First-principles data

orthorhombic CaUPt$_{2}$Ge$_{2}$ [Pmn2$_{1}$] (wavelength: 633, thickness: 10) was studied in r²SCAN, where its lowest plasma energy E$_{p}$ over electric-field directions equals 1.28 eV, its ratio of the two largest principal plasma energies (smaller/larger) equals 0.83, its −ε′/ε″ (633 nm) equals 0.00 and its hyperbolic bandwidth equals 0.00 eV. L12 CrPt$_{3}$ [Pm$\bar{3}$m] was studied in r2SCAN+rVV10 (remark: the magnetic order is undecided), where its magnetization M equals 0.73 μB/atom. Experimentally, it has a net moment of 0.63 μB/atom (from the magnetisation, on an annealed alloy).